{"formula": "V6CO2", "sg": "P-31m, trigonal", "xc": "mBEEF", "volume [Å³ per atom]": 10.6}
{"formula": "KPbTa2O6", "sg": "Fm-3m", "case": "-2% uniaxial strain along [110]", "xc": "DFT-PBEsol", "volume [Å³ per atom]": 12.9}
{"formula": "TiSrO3", "sg": "I4/m, tetragonal", "xc": "MACE-MPA-0 (machine-learned potential)", "volume [Å³ per atom]": 14.7, "measured": "TiSrO3 (Pm-3m): volume 11.85 Å³/atom (diffraction)"}
{"formula": "Tl2Te", "sg": "P-3m1", "case": "+4.5% biaxial strain in the (0001) plane", "xc": "DFT-PBEsol", "remark": "doubtful: it relaxed to a cell whose proportions differ from the given one's by over 8%", "volume [Å³ per atom]": 34.3, "measured": "unstrained Tl2Te (C2/c): volume 32.68 Å³/atom (293 K, diffraction)"}
{"formula": "AgLiSc2Te4", "sg": "Ima2, orthorhombic", "xc": "DFT-PBEsol", "volume [Å³ per atom]": 25.5}
{"formula": "GaIn3P4", "sg": "Amm2, orthorhombic", "case": "+1.5% biaxial strain in the (001) plane", "xc": "DFT-r2SCAN", "volume [Å³ per atom]": 24.7}
{"formula": "NiCo2W", "sg": "P4/mmm, tetragonal", "xc": "PET-OMat-S (machine-learned potential)", "volume [Å³ per atom]": 11.7}
{"formula": "SnPb3Se3Te", "sg": "Amm2, orthorhombic", "case": "-1% biaxial strain in the (001) plane", "xc": "GFN1-xTB (tight binding)", "volume [Å³ per atom]": 25.6}